First-principles data

LaS5 [Cmcm] by r²SCAN+D4 => calculated VBM–CBM gap 0.00 eV
tribarium silicate [I4/mcm, no. 140] by r²SCAN+rVV10 => atomic volume 16.5 Å^3/atom; vs measured: volume = 16.62 Å³/atom (diffraction)